Simulation summary

* wurtzite HgS, (10-10) slab: r²SCAN+rVV10 surface formation energy 0.3 J m⁻²
* pyrite-type PdAs2: r²SCAN+rVV10 E_f -0.4 eV/atom
* CrB-type NbB (space group Cmcm): r2SCAN meta-GGA theoretical band-gap energy 0.0 eV [experiment: band gap = 0 eV (a metal, no gap)]
* NaSbTeO6 (space group Imma): r2SCAN meta-GGA density 4.66 g/cc, energy above the lowest-energy combination of other phases 32 meV atom⁻¹, cohesive energy (E_coh) 3.98 eV/atom
* Mn9Cu6O20 (space group Cm): r²SCAN+U+rVV10 (remark: the magnetic order is undecided) magnetization M 0.8 Bohr magnetons per atom
* TiGe (space group Pnma), (001) slab: r2SCAN meta-GGA surface formation energy 1.3 J m⁻²
* In2Ag2GeS6 (space group Cc): HSE06 hybrid DFT theoretical minimum vertical gap between the valence and conduction bands 2.07 eV, bandgap calculated with spin–orbit coupling (SOC) 2.06 eV [experiment: optical gap = 1.96 eV (single crystal, 300 K), band gap = 2.3 eV (monoclinic)]
* InNaSe2 (space group R-3m): r²SCAN+rVV10 bulk modulus K 46 GPa
* OsPS (space group P21/c): r²SCAN+rVV10 bulk modulus K 212 GPa
* Zn6Ni6Ce (space group Immm), (011) slab, spin-restricted: r2SCAN meta-GGA surface formation energy 1.4 J m⁻²
* Ho2Th (space group Immm), (130) surface: r2SCAN meta-GGA E_vac − EF 3.1 eV
* AgRhS2 (space group R3m): r2SCAN meta-GGA E_f -0.4 eV/atom
* Mg4TeSe3 (space group I-42m): HSE06 hybrid DFT theoretical band-gap energy 3.3 eV
* Cr3Sr5F19 (space group P1), (001) slab: r2SCAN meta-GGA (remark: perhaps lowered by a distortion) surface formation energy 0.6 J m⁻²
* Li2PbO3 (space group C2/c): r2SCAN meta-GGA elastic shear modulus 53 GPa, elastic modulus 132 GPa
* CaCu5-type Ni5La, (11-20) slab: r2SCAN meta-GGA E_vac − EF 3.7 eV [experiment: Ni5La (phase not stated): work function = 3.47 eV (1200 to 1450 K, thermionic, at maximum emission current, thermionic emission)]